DFT results

At the DFT-PBE level, Ba3B6Sn2O16 (P-1) (remark: doubtful: it includes the strain energy of another functional's geometry) shows an E_f of -2.39 eV atom⁻¹.

At the DFT-PBE level, Mg replacing Li (next to 2 Br and 4 Cl) in ordered LiCl0.5Br0.5 (P4/mmm) (1 out of 16) shows a unit cell dimension a of 3.807 angstrom, a c lattice constant of 5.459 angstrom, an average distance from the dopant site to its 6 nearest neighbors of 2.857 angstrom and an atomic volume change ΔΩ/Ω0 of 3.918 %.

According to HSE06@PBE, the (100) facet of Pb2Be2MgS5 (C2/m) (film thickness 6.4 Å) has a VBM depth below vacuum of 5.82 eV.

According to optB88-vdW, a neutral Sc-on-In antisite in Sc2InN3 (P-3m1) (36-atom supercell, referenced to the pure elements) (remark: doubtful: it includes the strain energy of another functional's geometry) has a formation energy E_f of -4.55 eV.

According to AM05, HfZrSiGe (Pmn21) has a density of states within about 0.2 eV of the Fermi energy of 0.216 states/eV per atom.

At the PET-MAD-S 1.6+D3(BJ) (machine-learned potential) level, CsRbSnCl6 (F-43m) shows a shear modulus (VRH average) of 8.67 GPa, an E_Hill of 21.76 GPa, a largest normal-mode wavenumber at the simulation cell's Brillouin-zone center of 301.6 cm-1, an E_mix (ref. Rb2SnCl6 and Cs2SnCl6, both Fm-3m) of 2.772 meV/atom, a VRH Poisson's ratio of 0.255 and a polycrystalline longitudinal sound velocity of 2.760 km s⁻¹.

According to DFT-r2SCAN, Ta2W2Mo3 (C2/m) has a V/N of 16.3 Å^3/atom.

According to DFT (LDA), a 2D sheet of indium monosulfide (InS) (P63/mmc) (2L) has an electron band mass of 0.21 m_e.

According to PBE0, Ac4O4BrCl3 (I4mm) (remark: doubtful: it includes the strain energy of another functional's geometry) has an E_mix (ref. AcOCl and AcOBr, both P4/nmm) of 5.104 meV/atom.

At the DFT-r2SCAN level, a sheet of alpha-GeSe (Pnma) (1 layer) shows an electron affinity of 3.32 eV. Measurements on GeSe (Pnma) find an electron affinity of 4.27 eV (ionisation energy less the band gap).

At the DFT-HSE06 level, the (110) facet of cubic mercury telluride (F-43m) (film thickness 11.7 Å) shows an electron affinity of 4.44 eV. In the lab, HgTe (F-43m) shows an electron affinity of 5.5 eV.

According to DFT (LDA), the (110) facet of copper (Cu) (Fm-3m) (film thickness 8.8 Å) (remark: doubtful: it includes the strain energy of another functional's geometry) has a surface energy of 2.29 J/m2. Experiment gives Cu (fcc, Fm-3m) a mean surface energy of 1.7 J/m².

According to PBEsol+D3(BJ), a sheet of InSbSe3 (R3m) (1 layer) has an energy of cleavage of 0.64 J/m2.

According to DFT (LDA), a neutral vacancy on the Sn sublattice in La5Sn3 (P63/mcm) (supercell of 32 atoms) has a density of states within about 0.4 eV of the Fermi energy of 1.135 states/eV per atom.

According to DFT-PBE, RbVCl3 (P63/mmc) has a unit cell dimension a of 7.143 angstrom and a c lattice constant of 6.241 angstrom. In experiments on it, a = 7.051, c = 5.985 Å (diffraction).

At the PBE+D3(BJ) level, a 2D sheet of antimony selenide (Sb2Se3) (Pnma) (2L) (remark: doubtful) shows an electron band mass of 0.19 m_e.

At the DFT-r2SCAN level, S replacing As in InGa2PAs2 (Imm2) (10% S-doped) shows a theoretical widest gap in the density of states around EF of 0.850 eV and a theoretical gap between the highest occupied and lowest unoccupied levels of 0.000 eV.

At the HSE03 level, In replacing Zn (site 1 of 3) in ordered Mg0.25Zn0.75O (P3m1) (16.7% In-doped) (remark: doubtful) shows a total spin magnetic moment of the cell of 0.440 μ_B and a largest local magnetic moment (spin contribution) of 0.106 μ_B.

At the DFT-r2SCAN level, a sheet of In2SeS (R3m) (4 layers) (remark: doubtful) shows an electron affinity of 4.94 eV.

According to DFT-PBEsol, the (001) facet of rock-salt yttrium antimonide (Fm-3m) (film thickness 9.2 Å) has a work function φ of 3.98 eV.

At the DFT-PBE level, a 2D sheet of skippenite (Bi2Se2Te) (R-3m) (2L) shows an electron affinity of 4.56 eV.

At the DFT-PBEsol level, Sb substituting for Si in SnSiO4 (Cmmm) (1 in 4) shows a unit cell dimension a of 6.464 angstrom, a cell length b of 6.529 angstrom, a c lattice constant of 3.030 angstrom, an average distance from the dopant site to its 6 nearest neighbors of 2.076 angstrom and an atomic volume change ΔΩ/Ω0 of 7.083 %.

At the DFT-PBEsol level, B1 magnesium oxide shows a theoretical minimum vertical band gap of 4.984 eV. In the lab, MgO (Fm-3m) shows a band gap of 7.8 eV (direct).

At the LAK level, the (11-20) facet of ordered GaP0.2As0.8 (R3m) (film thickness 4.0 Å) shows a theoretical minimum vertical band gap of 2.304 eV. As measured, bulk GaP0.2As0.8 (alloy, F-43m) has a band gap of 1.65 eV (300 K, direct, electroreflectance).

At the PET-OMat-S (machine-learned potential) level, the (11-20) facet of Ti2AlN (P63/mmc) (film thickness 6.0 Å) shows a surface energy of 2.17 J/m2.

According to SevenNet-0 (machine-learned potential), Cd5SeTe4 (R3m) has a shear modulus (VRH average) of 10.10 GPa, an E_Hill of 27.67 GPa, an elastic modulus C11 of 51.09 GPa, an elastic modulus C12 of 28.44 GPa, an elastic modulus C13 of 26.13 GPa and an elastic modulus C33 of 54.45 GPa.

At the HSE06+D4 level, the (110) facet of SrCaSbI (P4/mmm) (film thickness 16.5 Å) shows a theoretical minimum vertical band gap of 0.761 eV.

According to PET-MAD-S 1.6 (machine-learned potential), Ge2SnN4 (I-42d) has an elastic modulus C44 of 128.8 GPa, a largest normal-mode wavenumber at the simulation cell's Brillouin-zone center of 821.0 cm-1, a VRH Poisson's ratio of 0.291, an empirical Vickers hardness estimate of 12.49 GPa, a polycrystalline longitudinal sound velocity of 6.782 km s⁻¹ and a polycrystalline transverse sound velocity of 3.683 km s⁻¹.

At the DFT-r2SCAN level, wolframite-type MgWO4 (P2/c) shows an E_f of -2.65 eV atom⁻¹. When it is measured, the formation enthalpy is -366.3 kcal/mol (298 K).

At the DFT (LDA) level, a neutral Ge vacancy in SiGeO4 (Cmmm) (24-atom cell) (remark: doubtful) shows a total spin magnetic moment of the cell of 0.446 μ_B and a largest local magnetic moment (spin contribution) of 0.058 μ_B.

According to PET-MAD-S 1.6 (machine-learned potential), Ga4Sb3Bi (Pmm2) has an E_f of -0.18 eV atom⁻¹.

According to optB88-vdW, Te replacing S (site 3 of 3) in ordered WS1.5Se0.5 (P3m1) (1 out of 12) has a theoretical widest gap in the density of states around EF of 0.692 eV and a theoretical gap between the highest occupied and lowest unoccupied levels of 0.692 eV.